EuRh3B (Pm-3m) was studied in GGA-PBE, where its bulk modulus equals 162 GPa. Within GGA-PBE, vacancy-ordered double perovskite Cs2HfBr6 (Fm-3m) is found to have a density of 4.33 g cm⁻³, a decomposition energy (negative if stable) of -78 meV per atom and a cohesive energy (E_coh) of 3.49 eV atom⁻¹. Within r2SCAN+rVV10, Sr₂YS₃ (Immm, orthorhombic) is found to have a formation energy from the elements of -2.38 eV atom⁻¹. Within r2SCAN meta-GGA, La₉Mn₂I₈ (P3̄m1, trigonal) is found to have a max. atomic moment of 3.04 μ_B, a spontaneous magnetization of 0.00 T and a magnitude of the spin polarisation P at the Fermi energy of 0.0 %. Lu₇Te₈I₅ (Cm, monoclinic) was studied in r2SCAN+D4, where its density equals 6.63 g cm⁻³ and its decomposition energy (negative if stable) equals 19 meV per atom. Within GGA-PBE, cubic ZrAl₃ is found to have a cell volume per atom of 17.3 Å³ per atom. When ZrAl3 (I4/mmm) is measured, the volume is 17.26 Å³/atom (diffraction). Th₃Ir₂ZnGa₃ (P6̄2m, hexagonal) (non-spin-polarized) was studied in r2SCAN meta-GGA, where its modulus of rigidity (G) equals 47 GPa and its tensile modulus equals 125 GPa. Within r2SCAN+rVV10, CsCu₂I₃ (I4̄, tetragonal) is found to have a cell volume per atom of 36.3 Å³ per atom. Experiment gives CsCu2I3 (Cmcm) a volume of 35.30 Å³/atom (diffraction).